Task: estimate the G₀W₀@HSE06 with spin-orbit coupling result for orthorhombic SrCsI3 [Cmcm] (start: HSE06).
Answer: calculated bandgap 6.14 eV

Q: What does DD-RSH-CAM with spin-orbit coupling give for orthorhombic CuBS2 [Pna21]?
A: The calculated bandgap is 3.65 eV.
Experimentally, CuBS2 (I-42d) has a band gap of 3.61 eV (powder, UV-Vis diffuse reflectance).

Q: What does HSE06 give for hexagonal CsF [P63/mmc]?
A: The calculated bandgap is 7.24 eV.
Experimentally, CsF (rock salt, Fm-3m) has a band gap of 9.8 eV (mostly low-temperature values).

Q: What does HSE06 give for cubic SnZnRu4Ta2 [Fd-3m]?
A: The calculated bandgap is 0.36 eV.

Q: What does DD-RSH-CAM with spin-orbit coupling give for cubic ThSrAs2 [Fd-3m]?
A: The calculated bandgap is 0.41 eV.

Q: What does r2SCAN give for Mg4Ni6Ge2AsO16 [R3m]?
A: The calculated bandgap is 0.00 eV.

Task: estimate the HSE06 result for orthorhombic CuKS2 [Cmcm].
Answer: calculated bandgap 1.49 eV

Q: What does G0W0 with spin-orbit coupling give for cubic BiAsO3 [P213]?
A: The calculated bandgap is 4.45 eV.